Computed values

1. Mg4TeS3 [Cm]: HSE06 Hill shear modulus 18.08 GPa, modulus of elasticity (Hill average) 48.57 GPa, excess enthalpy over a mechanical mixture of P63mc MgTe and P63mc MgS 49.65 meV/atom, Poisson's ratio ν$_H$ in the Hill approximation 0.343, longitudinal sound velocity v$_l$ (polycrystalline) 5.340 km s⁻¹, transverse elastic wave velocity in the polycrystal 2.608 km s⁻¹
2. LaOsGe$_3$(100) surface [I4mm], slab thickness = 17.7 Å: HSE06 work function φ 4.18 eV
3. Nb$_5$Si$_3$ [Fmmm], point defect Zn$_\text{Nb}$ (site 3 of 3), site fraction 1/20: optB86b-vdW DOS within ~0.4 eV of E$_F$ 0.409 states/eV per atom
4. La$_2$BiTe(11-20) surface [R-3m], slab thickness = 4.6 Å: optB88-vdW work function φ 3.19 eV
5. rock salt AsIn [Fm-3m], Br-for-As substitution, 1 in 16: PBEsol (remark: doubtful) DOS within ~0.4 eV of E$_F$ 0.484 states/eV per atom
6. GeS$_2$ [Pc]: HSE06 (remark: doubtful: it includes the strain energy of another functional's geometry) ΔH$_f$ -0.39 eV atom⁻¹; vs expt.: GeS2 (P21/c): formation enthalpy -125 kJ/mol (at 298 K, by fluorine bomb calorimetry)
7. Zn$_2$AlNO$_2$(100) surface [Cmc2$_1$], slab thickness = 9.5 Å: TM conduction band minimum below the vacuum level 3.60 eV
8. Co2Cu5 [I4/mmm]: vdW-DF-cx (remark: doubtful: it includes the strain energy of another functional's geometry) ΔH$_f$ 0.06 eV atom⁻¹
9. MoWRe$_2$S$_4$Te$_4$ [Cm]: r2SCAN+D3(BJ) DOS within ~0.4 eV of E$_F$ 0.213 states/eV per atom, excess enthalpy over a mechanical mixture of Cm MoReS$_2$Te$_2$ and Cm WReS$_2$Te$_2$ 0.739 meV/atom
10. Hf4Cu4Ge2Si2BiSb3 [Fmm2]: PET-OMat-S (machine-learned potential) compression modulus 98 GPa
11. MnSeF [P3m1]: TM DOS within ~0.4 eV of E$_F$ 0.334 states/eV per atom, spin polarisation of the electronic states near the Fermi level 98.27 %, largest atomic spin magnetic moment 3.972 μB
12. Ga$_3$AlN$_3$P [P3m1]: mBEEF DOS within ~0.4 eV of E$_F$ 0.040 states/eV per atom
13. TaNb2WC3 [R3m], neutral W-on-Ta antisite, 28-atom cell: LDA DOS within ~0.4 eV of E$_F$ 0.440 states/eV per atom
14. pyrite-type PdN$_2$, point defect N$_\text{i}^{×}$, 48-atom supercell: HSE06 calculated E$_{LUMO}$ − E$_{HOMO}$ 0.000 eV
15. TaWV2S8 [P3m1], neutral S vacancy (site 4 of 8), 36-atom cell: MVS DOS within ~0.4 eV of E$_F$ 0.289 states/eV per atom, spin polarisation of the electronic states near the Fermi level -36.94 %, net μ$_{spin}$ per cell 7.5 μB, largest atomic spin magnetic moment 0.953 μB
16. Ba$_2$SrPd [Immm], point defect Cd$_\text{Pd}$, 20% Cd doping: rMGGAC DOS within ~0.4 eV of E$_F$ 0.932 states/eV per atom